PBEsol gives magnesium cadmium mercury selenide (Mg2CdHgSe4) (space group Pm, No. 6) (+0.5% biaxial strain in the (100) plane) a mean atomic volume of 28 Å³ per atom.

r2SCAN+D3(BJ) predicts that AsOF (space group Pna21, No. 33) (+2% uniaxial strain along [001]) has a mean atomic volume of 17 Å³ per atom.

r2SCAN gives yttrium bismuth oxide (Y3Bi5O4) (space group C2, No. 5) a mean atomic volume of 25 Å³ per atom.

r2SCAN gives tin silicide (SnSi2) (space group Imma, No. 74) (-1.5% biaxial strain in the (001) plane) a mean atomic volume of 24 Å³ per atom.

r2SCAN predicts that lanthanum aluminum germanide (La2AlGe) (space group Amm2, No. 38) has a mean atomic volume of 28 Å³ per atom.

BEEF-vdW gives TaBSe (space group R-3m, No. 166) a mean atomic volume of 16 Å³ per atom.

r2SCAN predicts that silver indium gallium telluride (Ag3In2GaTe6) (space group C2, No. 5) has a mean atomic volume of 33 Å³ per atom.

PBEsol gives cadmium tin arsenide (CdSnAs2) (space group P-4m2, No. 115) (+2.4% biaxial strain in the (001) plane) a mean atomic volume of 29 Å³ per atom.

r2SCAN+rVV10 gives the Ru-Al-Ga compound Ru2AlGa (space group P4/mmm, No. 123) a mean atomic volume of 13 Å³ per atom.

MACE-MPA-0 (machine-learned potential) gives the Ru-Ni compound Ru5Ni (space group P-6m2, No. 187) a mean atomic volume of 13 Å³ per atom.

r2SCAN gives ZnSbO2I (space group P21/m) (remark: doubtful: it relaxed to a cell whose proportions differ from the given one's by over 8%) a mean atomic volume of 22 Å³ per atom.

r2SCAN+SOC gives the Ca-La-In compound CaLaIn4 (space group Imm2, No. 44) a mean atomic volume of 28 Å³ per atom.

LDA gives Li2PbGeS3Se (space group Cm, No. 8) (+1% biaxial strain in the (010) plane) a mean atomic volume of 21 Å³ per atom.

MACE-MPA-0 (machine-learned potential) gives the Nb-Co-Ni compound Nb2CoNi5 (space group C222, No. 21) a mean atomic volume of 12 Å³ per atom.

r2SCAN gives CaPtP (space group P63/mmc) a mean atomic volume of 20 Å³ per atom.

PET-MAD-S 1.6 (machine-learned potential) predicts that Mg3Zn3S2Se2Te2 (space group P1, No. 1) has a mean atomic volume of 25 Å³ per atom.

LDA gives the V-Ga compound VGa (space group Cmcm, No. 63) (-1.5% biaxial strain in the (001) plane) a mean atomic volume of 13 Å³ per atom.

HSE06 predicts that the Ti-Zn-Pt compound Ti4ZnPt (space group Cmmm, No. 65) has a mean atomic volume of 16 Å³ per atom.

HSE06 predicts that Hg3CdS2Se2 (space group Cmm2, No. 35) has a mean atomic volume of 28 Å³ per atom.

Measurements on MoN (P63mc) find a volume of 10.01 Å³/atom (diffraction). SOGGA gives MoN (space group P-62m) a mean atomic volume of 11 Å³ per atom.

When unstrained CoSi2 (Fm-3m) is measured, the volume is 12.87 Å³/atom (diffraction). PBEsol predicts that fluorite-type CoSi2 (space group Fm-3m) (+1% biaxial strain in the (001) plane) has a mean atomic volume of 13 Å³ per atom.

HSEsol gives mercury zinc selenide (Hg2ZnSe3) (space group P3m1, No. 156) (at 4 GPa) a mean atomic volume of 25 Å³ per atom.

optB88-vdW predicts that magnesium tin oxide (MgSnO3) (space group P21/m, No. 11) has a mean atomic volume of 14 Å³ per atom.

r2SCAN gives LiGaSSe (space group I212121, No. 24) a mean atomic volume of 22 Å³ per atom.

PBEsol gives Mg3Sr3As4P2 (space group P-62m, No. 189) (remark: doubtful: the cells may differ in a second way, such as a distortion that only some of them made, so their differences needn't come from the stated change) a mean atomic volume of 24 Å³ per atom.

PBEsol predicts that TiTaMnNi (space group F-43m) (+0.5% biaxial strain in the (001) plane) has a mean atomic volume of 13 Å³ per atom.

HSE06+D3(BJ) predicts that Cd2HgS2Se (space group P1, No. 1) has a mean atomic volume of 22 Å³ per atom.

PBEsol+D3(BJ)-ATM predicts that Rb4TeSe (space group P4/mmm) has a mean atomic volume of 43 Å³ per atom.

PBEsol predicts that zirconium titanium gold nitride (Zr2TiAuN) (space group P4/mmm, No. 123) has a mean atomic volume of 16 Å³ per atom.

GFN1-xTB (tight binding) predicts that In4AlP4Sb (space group R3m, No. 160) has a mean atomic volume of 26 Å³ per atom.

PET-OMAD-S (machine-learned potential) gives the Mg-Mo-Ir compound MgMoIr2 (space group P4/mmm, No. 123) a mean atomic volume of 15 Å³ per atom.

PBEsol predicts that lithium nitride (LiN3) (space group C2/m, No. 12) has a mean atomic volume of 11 Å³ per atom.